Calculated properties

Task: estimate the GGA-PBEsol result for MnTiO$_{3}$ in R3c, no. 161 (remark: not the ground state).
Answer: magnetic moment 1.00 μB/atom

Task: estimate the GGA-PBEsol result for rock-salt gallium nitride in Fm$\bar{3}$m, no. 225 (10 GPa).
Answer: volume 9.0 Å³/atom
Measurements on GaN (P63mc) at ambient pressure find a volume of 11.52 Å³/atom (diffraction).

Task: estimate the GGA-PBE result for Zn$_{3}$HgMgS$_{5}$ in R3m, no. 160.
Answer: formation energy -0.76 eV/atom

Task: estimate the MACE-MPA-0 (machine-learned potential) result for Au$_{4}$BaP$_{2}$ in R$\bar{3}$m, no. 166.
Answer: bulk modulus 70 GPa

Task: estimate the PET-OMat-S (machine-learned potential) result for Bi2VAsO8 in I-4.
Answer: bulk modulus 129 GPa

Task: estimate the HSEsol result for TaBiCs$_{4}$Br$_{12}$ in P$\bar{3}$m1, no. 164.
Answer: computed smallest direct gap 1.892 eV

Task: estimate the revPBE result for SiGe in P-3m1.
Answer: volume 22.4 Å³/atom

Q: What does GGA-PBE give for Cd4Zn4STe7 in Cm?
A: The computed band gap is 0.47 eV.

Q: What does r²SCAN give for silica in I4$_{1}$/amd, no. 141?
A: The volume is 8.5 Å³/atom.
When SiO2 (P3221) is measured, the volume is 12.58 Å³/atom (298 K, diffraction).

Task: estimate the r²SCAN result for Zr$_{2}$HfY in P3m1, no. 156.
Answer: density of states within about 0.4 eV of the Fermi level 1.002 states/eV per atom

Q: What does rev-vdW-DF2 give for SnGe$_{3}$S$_{2}$Se$_{2}$ in Pm, no. 6 (+0.8% (001) biaxial strain)?
A: The volume is 23.6 Å³/atom.

Q: What does rSCAN give for CuAl2-type chromium diantimonide (opposite spins on successive (110) layers)?
A: The density of states within about 0.4 eV of the Fermi level is 0.501 states/eV per atom and the largest spin moment on one atom is 2.805 μB.
Measurements on CrSb2 (marcasite/loellingite type, Pnnm) find an ordered moment of 1.94 μB (for Cr, 4 K, neutron diffraction).